DFT results

MoCrAl (space group I4mm, tetragonal), Si-for-Al substitution (Si_Al), 20% Si substitution / LAK / electronic DOS in a window of about ±0.4 eV centered on the Fermi energy 0.670 states/eV per atom
NbMoS3Se, Cl substituting for S (site 1 of 3) in a sheet, 5.56% Cl / GFN1-xTB (tight binding) (remark: doubtful: the average over energy may be far from the value at the Fermi level itself, and can even change the other way) / electronic DOS in a window of about ±0.4 eV centered on the Fermi energy 0.519 states/eV per atom
LaMn2Si2 (space group I4/mmm, tetragonal) / DFT-PBE / electronic DOS in a window of about ±0.4 eV centered on the Fermi energy 0.689 states/eV per atom / spin polarisation near the Fermi level -22.69 % / maximum site-projected spin moment 1.861 μ_B; vs measured: ordered moment = 2.4 μB (for Mn, 2 K, neutron diffraction)
Pt2Ga3 (space group P-3m1, trigonal) / DFT (r2SCAN) / electronic DOS in a window of about ±0.4 eV centered on the Fermi energy 0.212 states/eV per atom
hP12-WB2 / DFT-PBEsol / electronic DOS in a window of about ±0.4 eV centered on the Fermi energy 0.262 states/eV per atom
LaAu2 (space group Imma, orthorhombic), neutral H interstitial (H_i), 24-atom supercell / DFT-PBE / electronic DOS in a window of about ±0.4 eV centered on the Fermi energy 0.691 states/eV per atom
Ta4C3Si (space group P63/mmc), As substituting for Si, 16.7% As / DFT-PBE / electronic DOS in a window of about ±0.4 eV centered on the Fermi energy 0.348 states/eV per atom
GaAlNAs (space group R3m, rhombohedral), neutral Ga monovacancy (V_Ga), 28-atom supercell / DFT-PBE / electronic DOS in a window of about ±0.4 eV centered on the Fermi energy 0.125 states/eV per atom
Sn2Ge5Si (space group R3m, rhombohedral), Bi-for-Sn substitution (Bi_Sn) (next to 4 Ge), 25% Bi substitution / rev-vdW-DF2 / electronic DOS in a window of about ±0.4 eV centered on the Fermi energy 0.230 states/eV per atom
AlB3P2Sb2 (space group Cmm2, orthorhombic), Se-for-P substitution (Se_P), 1/8 substitution / DFT (r2SCAN) / electronic DOS in a window of about ±0.4 eV centered on the Fermi energy 0.114 states/eV per atom
NbW2MoSe8 (space group Pmm2) / DFT (LDA) / electronic DOS in a window of about ±0.4 eV centered on the Fermi energy 0.268 states/eV per atom
Ag2AuSn (space group P3m1, trigonal), Cd-for-Ag substitution (Cd_Ag) (next to 9 Ag and 3 Sn), 25% Cd substitution / DFT (LDA) / electronic DOS in a window of about ±0.4 eV centered on the Fermi energy 0.312 states/eV per atom
VN (space group Fm-3m) / PBEsol+U / electronic DOS in a window of about ±0.4 eV centered on the Fermi energy 0.789 states/eV per atom
CoNi3Si8 (space group Cmmm, orthorhombic) / DFT-PBE / electronic DOS in a window of about ±0.4 eV centered on the Fermi energy 0.226 states/eV per atom
Hf3TaTi4Si8 (space group Pm, monoclinic), neutral Hf antisite on the Ti site (Hf_Ti) (site 3 of 4), 32-atom supercell / RPBE / electronic DOS in a window of about ±0.4 eV centered on the Fermi energy 0.382 states/eV per atom
Re2Al (space group I4/mmm, tetragonal) / revPBE / electronic DOS in a window of about ±0.4 eV centered on the Fermi energy 0.431 states/eV per atom
GeGa2Te4, neutral Te monovacancy (V_Te) (next to 6 Ga) in a sheet, 28-atom supercell / DFT-PBE / electronic DOS in a window of about ±0.4 eV centered on the Fermi energy 0.268 states/eV per atom
face-centered cubic K, neutral O interstitial (O_i), 27-atom supercell / DFT-PBEsol / electronic DOS in a window of about ±0.4 eV centered on the Fermi energy 0.690 states/eV per atom
Ta2AsP (space group Imm2) / DFT-PBEsol / electronic DOS in a window of about ±0.4 eV centered on the Fermi energy 0.194 states/eV per atom
face-centered cubic Al, neutral H interstitial (H_i), 27-atom supercell / AM05 (remark: doubtful: the k-mesh, or the interpolation on it, may be too coarse) / electronic DOS in a window of about ±0.4 eV centered on the Fermi energy 0.420 states/eV per atom
Mo5B6 (space group Cmmm, orthorhombic), vanadium-for-Mo substitution (site 1 of 3), 10% V substitution / DFT-PBE / electronic DOS in a window of about ±0.4 eV centered on the Fermi energy 0.411 states/eV per atom
ZrTi2H3 (space group Pm, monoclinic), Sn-for-Ti substitution (Sn_Ti) (site 2 of 2), 1/8 substitution / DFT-PBE / electronic DOS in a window of about ±0.4 eV centered on the Fermi energy 0.581 states/eV per atom
HfTh3Pd12 (space group P-3m1) / DFT (r2SCAN) / electronic DOS in a window of about ±0.4 eV centered on the Fermi energy 0.209 states/eV per atom / E_mix (ref. ThPd3 and HfPd3, both P63/mmc) 8.534 meV/atom
Si2GeC (space group Pm) / GFN1-xTB (tight binding) / electronic DOS in a window of about ±0.4 eV centered on the Fermi energy 0.097 states/eV per atom / E_mix (ref. SiGe and SiC, both Pm) 20.01 meV/atom
Pd7Ga3 (space group C2/m, monoclinic), In-for-Pd substitution (In_Pd) (site 4 of 4), 14.3% In substitution / optB86b-vdW / electronic DOS in a window of about ±0.4 eV centered on the Fermi energy 0.370 states/eV per atom
IrSn2 (space group Fm-3m, cubic) / BLYP / electronic DOS in a window of about ±0.4 eV centered on the Fermi energy 0.477 states/eV per atom
CoNi3Si4 (space group Pm, monoclinic), neutral Ni monovacancy (V_Ni) (site 1 of 3), 32-atom supercell / DFT-PBEsol / electronic DOS in a window of about ±0.4 eV centered on the Fermi energy 0.288 states/eV per atom
Ti3C2Si (space group P63/mmc), neutral Si vacancy, 48-atom cell / DFT (LDA) / electronic DOS in a window of about ±0.4 eV centered on the Fermi energy 0.351 states/eV per atom
KPb2 (space group Fd-3m, cubic), neutral Pb monovacancy (V_Pb), 24-atom supercell / SCAN / electronic DOS in a window of about ±0.4 eV centered on the Fermi energy 0.395 states/eV per atom
RuCoNi2Si8 (space group P4/mmm), Al substituting for Ni, 1 in 4 / DFT (r2SCAN) / electronic DOS in a window of about ±0.4 eV centered on the Fermi energy 0.233 states/eV per atom
NiAs-type ZrTe(11-20) (space group P6_3/mmc, hexagonal), film 3.7 angstroms in thickness / DFT-PBE / electronic DOS in a window of about ±0.4 eV centered on the Fermi energy 1.248 states/eV per atom
B5N3As2 (space group R3m), Sn substituting for As (site 2 of 2), 16.7% Sn / DFT-PBEsol / electronic DOS in a window of about ±0.4 eV centered on the Fermi energy 0.138 states/eV per atom